WC predicts that ZnTe (zinc telluride) [P6₄22] ((112̄0) biaxial strain, ε = -2.4%) has a mean atomic volume of 24.3 Å^3/atom. Measurements on unstrained ZnTe (F-43m) find a volume of 28.08 Å³/atom (diffraction).
HSE06+D3(BJ) gives LiHgCl₃ [C2/m] (remark: without LO-TO splitting) a highest-frequency Γ mode without LO–TO splitting of 327 cm⁻¹.
PBEsol predicts that Zr3ZnPtNiAl3 [P-6] (remark: doubtful) has a phonon-limited in-plane resistivity ρab at 300 K of 539.5 uOhm cm, a phonon contribution to the c-axis resistivity at 300 K of 89.56 uOhm cm, an electron-phonon coupling constant λ of 0.495 and a mean free path of electrons at 300 K of 2.220 nm.
optB88-vdW gives Sc2Ni3Rh3B4 [Cmmm] a mean atomic volume of 11.7 Å^3/atom.
r2SCAN gives rutile germanium dioxide ([001]–[110] shear strain: +3%) a total (electronic + ionic) dielectric constant of 12.9. As measured, unstrained GeO2 (P42/mnm) has a static permittivity of 14.5 (single crystal, in the basal plane, infrared reflectance).
PBEsol gives Fr₂NbOF₅ [I4mm] an E_form of -2.99 eV per atom.
r2SCAN predicts that Rh₅Ni [P4/mmm] (uniaxial [001] strain of -1%) has an average strain perpendicular to the loading direction of 0.337 %.
PET-OMat-S (machine-learned potential) predicts that AgCuHgGeS₄ [I4̄] has an E_form of -0.26 eV per atom.
r2SCAN predicts that Ta₃In [Pm3̄n] has an E_form of 0.08 eV per atom.
HSE06 gives BaSbAsO6 [P312] (at 16 GPa) a mean atomic volume of 12.9 Å^3/atom.
HSE12s predicts that Ta₃VRh₄ [I4/mmm] has a calculated band-gap energy of 0.00 eV.
r2SCAN+D3(BJ) gives Sc3AsS2Se4 [Cm] (+0.75% uniaxial strain along [010]) a mean atomic volume of 22.8 Å^3/atom.
rSCAN gives CrCo₃ [Pm3̄m] an E_form of 0.31 eV per atom.
r2SCAN gives NbAu₂ [P6/mmm] (at 4 GPa) (remark: without LO-TO splitting) a highest-frequency Γ mode without LO–TO splitting of 178 cm⁻¹.
PET-MAD-S 1.6 (machine-learned potential) gives Hf₂VMo₂ [R3̄m] (remark: without LO-TO splitting) a highest-frequency Γ mode without LO–TO splitting of 235 cm⁻¹.
PBEsol gives AuMnS₂ [R3̄m] an E_form of -0.48 eV per atom.
PBEsol gives Zr₂Ir [I4/mcm] (remark: without LO-TO splitting) a highest-frequency Γ mode without LO–TO splitting of 209 cm⁻¹.
B3LYP gives Cu2SiS3 [Cmc21] (-1% uniaxial strain along [100]) a mean atomic volume of 18.7 Å^3/atom.
HISS+SOC predicts that MgCdZn₃O₅ [R3m] has a calculated Eg (direct) of 2.803 eV.
PET-OMAD-S (machine-learned potential) gives W3Al [Pm-3n] an incompressibility of 247 GPa.
r2SCAN+SOC gives Mo₂O₃ (molybdenum(III) oxide) [R3̄c] (+1.5% strain along [112̄0], no Poisson relaxation) a N(E) within ~0.2 eV of EF of 0.144 states/eV per atom, a strain energy per atom of 3.055 meV/atom and a σ (uniaxial, tension positive) of 6.164 GPa.
HSE06+D3(BJ) predicts that Al2Se5 [C2/m] (remark: without LO-TO splitting) has a highest-frequency Γ mode without LO–TO splitting of 470 cm⁻¹.
PBEsol predicts that Ag2Cu2TiTe4 [I-42m] (remark: without LO-TO splitting) has a highest-frequency Γ mode without LO–TO splitting of 274 cm⁻¹.
r2SCAN predicts that KNaCa₂Br₆ [R3] has an E_form of -2.25 eV per atom.
r2SCAN predicts that SnS [Fm-3m] (on the lattice of ZnS) (remark: without LO-TO splitting) has a highest-frequency Γ mode without LO–TO splitting of 266 cm⁻¹.
r2SCAN gives Hf₃Rh₆Zn₂Ga [Immm] a unit-cell parameter a of 4.394 Å, a cell length b of 6.284 Å, a unit cell dimension c of 13.17 Å, a density of 12.36 g/cc and a mean nearest-neighbor separation of 2.692 Å.
r2SCAN gives Ru₃Zn [P6̄m2] ((101̄0) biaxial strain, ε = -1%) a mean atomic volume of 13.4 Å^3/atom.
r2SCAN+D3(BJ) predicts that BiTaO₄ (bismuth tantalate) [I4₁/a] (remark: doubtful: it includes the strain energy of another functional's geometry) has an E_form of -2.39 eV per atom.
optB88-vdW predicts that Ti₂S₂SeTe [P3m1] has an elastic constant C33 of 43.85 GPa, an elastic constant C44 of 12.03 GPa and a Hill-averaged Poisson ratio of 0.244.
optB88-vdW gives Ti6PtAg [Pm-3] a calculated band-gap energy of 0.00 eV.
PET-MAD-S 1.6 (machine-learned potential) gives HfAu₄Zn [Cmmm] a VRH shear modulus G of 27.16 GPa, an E_Hill of 76.10 GPa, a Hill-averaged Poisson ratio of 0.401, a polycrystalline longitudinal sound velocity of 3.180 km/s, a transverse elastic wave velocity in the polycrystal of 1.292 km/s and a Debye temperature ΘD from the average sound velocity of 167.6 K.
LDA+SOC gives PdIn [Pm3̄m] (+2.25% strain along [111], no Poisson relaxation) a N(E) within ~0.2 eV of EF of 0.357 states/eV per atom, an average Fermi velocity of 9.785 10⁵ m/s, a strain energy per atom of 5.437 meV/atom and a σ (uniaxial, tension positive) of 4.577 GPa.